First-principles data

LAK gives a neutral Si vacancy in FeB-type HfSi in Pnma (32-atom cell) an electronic density of states near the Fermi level (within about 0.4 eV) of 0.367 states/eV per atom. optB88-vdW predicts that 1T-TaSe2 in P-3m1 (remark: doubtful: it includes the strain energy of another functional's geometry) has an E_f of -0.81 eV atom⁻¹. r2SCAN+D3(BJ) gives Mg2H2O3 in P-3m1, trigonal a unit-cell edge length a of 3.034 Å and a c-axis lattice parameter of 7.216 Å. DFT-PBE gives In4GaAs5 in Imm2, orthorhombic an arithmetic mean of the Voigt and Reuss shear moduli of 27.31 GPa, a Hill Young's modulus EH of 69.36 GPa, a ν (Hill average) of 0.270, an empirically estimated Vickers hardness of 4.124 GPa, a vL (polycrystal) of 4.049 km/s and an isotropic aggregate VS of 2.273 km/s. revPBE predicts that GaBP2 in Pmc2_1, orthorhombic (remark: doubtful: the gap is so narrow that the bands may be inverted) has a hole effective mass (harmonic mean over directions) of 0.324 m₀. DFT (LDA) predicts that the (101) surface of bct C in I4/mmm (4.3 Å film, hydrogen-capped) has a z_max − z_min of the non-H nuclei in the slab of 2.890 Å and a smallest separation between two non-hydrogen atoms of 1.496 Å. PBEsol0 gives the Sb_Ge defect in GeSi2N4 in Cc, monoclinic (1/4 substitution) (remark: doubtful: the moment doesn't fit the electron count, so bands are partly filled on this k-mesh) a computed largest energy gap near the Fermi level of 1.921 eV, a computed electronic gap between occupied and empty levels of 0.000 eV, a total magnetic moment per cell of 0.750 μ_B and a maximum atom-resolved spin moment of 0.144 μ_B. DFT-PBEsol gives the neutral Va_Fe defect (next to 8 Fe) in MnFe3 in P4/mmm, tetragonal (32-site supercell, μ_Mn at the Mn-rich limit) an energy of formation of 2.70 eV. DFT-PBE predicts that IrRhPt6 in P-6m2, hexagonal has an electronic density of states near the Fermi level (within about 0.4 eV) of 1.647 states/eV per atom. DFT-PBEsol predicts that a vanadium substitutional on Mo (site 1 of 2) in WMoSi4 in P2, monoclinic (1/6 substitution) has a unit-cell edge length a of 6.551 Å, a b-axis lattice constant of 4.583 Å, a c-axis lattice parameter of 7.945 Å, a mean distance between the dopant and its 10 nearest neighbours of 2.577 Å and a relative change in volume per atom of -0.458 %. DFT-PBEsol predicts that the Ti3MoN2(010) surface in Imm2, orthorhombic (thickness t = 6.2 Å) has a surface energy σ of 2.13 J m⁻². DFT-r2SCAN gives a neutral H interstitial in NbP in I41md (36-atom cell) a largest displacement of a host atom of 0.037 Å. r2SCAN+SOC gives rocksalt yttrium(III) nitride an average volume per atom of 14.7 Å3/atom. Measurements on YN (Fm-3m) find a volume of 14.50 Å³/atom (diffraction). SevenNet-0 (machine-learned potential) predicts that InBi in F-43m has an average volume per atom of 40.2 Å3/atom. Experiment gives InBi (P4/nmm) a volume of 29.88 Å³/atom (diffraction). DFT-PBE gives Cs5AgSe2S in Cm, monoclinic an average electron effective mass of 0.33 m₀. DFT-r2SCAN gives the In2NP(11-20) surface in R3m, rhombohedral (thickness t = 7.6 Å) an electron affinity of 4.52 eV. DFT-PBEsol predicts that SnSiGeN4 in P2_1/m, monoclinic has a density ρ of 5.029 g cm⁻³, an average distance from each atom to its closest neighbor of 1.805 Å, a unit-cell edge length a of 8.087 Å, a b-axis lattice constant of 3.122 Å, a c-axis lattice parameter of 8.198 Å and a β (conventional cell) of 118.5 degrees. PBE+D3(BJ) gives a 2D sheet of anhydrous lithium hydroxide (LiOH) in P4/nmm, tetragonal (3-layer) a cleavage energy of 0.47 J m⁻². DFT-PBEsol gives Ge5C3 in P-43m, cubic an arithmetic mean of the Voigt and Reuss shear moduli of 95.76 GPa, a Hill Young's modulus EH of 233.0 GPa, a maximum phonon frequency at Γ (simulation cell) of 607.8 cm^-1, a mixing enthalpy (reference states: C and Ge, both in space group Fd-3m) of 597.9 meV per atom, a ν (Hill average) of 0.217 and an empirically estimated Vickers hardness of 14.46 GPa. DFT (LDA) gives the AgCuNiSn(110) surface in F-43m, cubic (thickness t = 6.7 Å) a computed bandgap of 0.00 eV. DFT-PBE predicts that the ZnInAlS4(11-20) surface in R3m, rhombohedral (thickness t = 4.0 Å) has an electron affinity of 4.23 eV. DFT (LDA) predicts that the neutral Te_Sb defect (next to 3 Se and 3 Te) in a sheet of Sb2Se2Te (35-atom supercell, referenced to the pure elements) has an energy of formation of 1.16 eV. DFT-PBE predicts that the (010) face of hafnium zirconate (HfZrO4) in P2_1/m, monoclinic (thickness t = 5.4 Å) has an electron affinity of 2.47 eV. rev-vdW-DF2 predicts that the half-Heusler HfNiSi(110) surface (thickness t = 6.1 Å) (remark: doubtful: it includes the strain energy of another functional's geometry) has a surface energy σ of 2.60 J m⁻².